Cd2HgTe3 (cadmium mercury telluride) in Pm was studied in rSCAN (remark: doubtful: it includes the strain energy of another functional's geometry), where its enthalpy of formation equals -0.43 eV/atom. A (1 1 0) slab of B2 AlIr in Pm-3m (10.5 Å thick) was studied in DFT-LDA, where its D(E) averaged from about 0.2 eV below to about 0.2 eV above E_F equals 0.350 states/eV per atom. A (1 1 0) slab of thortveitite-type O7Sc2Si2 (5.1 Å thick) was studied in GGA-PBEsol, where its CBM depth below vacuum equals 3.31 eV. Within MACE-MPA-0 (machine-learned potential), LiTaO3 (lithium tantalum oxide) in C2/m is found to have a volume per atom of 12.5 A^3/atom. In experiments on LiTaO3 (R3c), the volume is 10.57 Å³/atom (293 K, diffraction). Within WC, a (0 1 0) slab of PbCd4S5 (lead cadmium sulfide) in C2/m (5.8 Å thick) is found to have a calculated VBM–CBM gap of 0.00 eV. TiPtSe4 (titanium platinum selenide) in P-3m1 was studied in PBE+D3(BJ), where its cell length a equals 3.636 Å and its lattice constant c equals 10.81 Å. Within DFT-LDA, a two-dimensional crystal of GaS (gallium sulfide) in R3m (4-layer slab) (remark: doubtful) is found to have an ionisation energy of 5.84 eV. Experimentally, GaS (P63/mmc) has an ionisation energy of 6.5 eV (ultraviolet photoemission in ultrahigh vacuum). Gallium-site lead in AsGa4N3 in P-43m (1 of 16 replaced) was studied in PBE+D3 (remark: doubtful: it includes the strain energy of another functional's geometry), where its substitution energy equals 2.11 eV. A (001) film of NiSi (about 8 Å thick, with Ge for the outermost Si) was studied in r²SCAN, where its D(E) averaged from about 0.2 eV below to about 0.2 eV above E_F equals 0.364 states/eV per atom. Within r²SCAN, CGeSiSn in Pmn21 is found to have a volume per atom of 16.9 A^3/atom. A (0 1 0) slab of N2OTi2 in Cmc21 (6.0 Å thick) was studied in DFT-LDA, where its ionisation energy equals 5.05 eV. A (1 1 0) slab of InGa intermetallic in Pm-3m (7.5 Å thick) was studied in GGA-PBE, where its D(E) averaged from about 0.2 eV below to about 0.2 eV above E_F equals 0.469 states/eV per atom.